Calculated properties

Crystal & Space group & lab value & Functional & Incompressibility [GPa] \\
\hline
tetragonal La4Ge2N & I4/mmm & - & r²SCAN & 69 \\
2H-SiC & P63mc & SiC (zinc blende (3C, beta), F-43m): bulk modulus 225 GPa (quoted earlier experiment) & r²SCAN & 228 \\
monoclinic V2WMo2O12 & P2_1/c & - & r2SCAN+rVV10 & 21 \\
monoclinic BaY2O4 & P2/m & - & r²SCAN & 94 \\
triclinic VO2F·H2O & P1 & - & r2SCAN+rVV10 & 34 \\
rhombohedral MnFe2VSb(PO4)6 & R3 & - & r2SCAN+U & 59 \\
rhombohedral Bi4Se & R-3m & - & r2SCAN+D4 & 31 \\
trigonal CsY2Hf3N6 & P-3m1 & - & r²SCAN & 158 \\
hexagonal CuTaW3S8 & P6_3/mmc & - & r²SCAN & 82 \\
triclinic CuReO4 & P-1 & CuReO4 (I41cd): bulk modulus 26 GPa (295 K, synchrotron X-ray diffraction in a diamond anvil cell with helium) & r2SCAN+U+rVV10 & 44 \\
monoclinic Ba3PO2N2H & P2_1/c & - & r²SCAN & 69 \\
monoclinic ZrNbGaGe3 & C2 & - & r²SCAN & 132 \\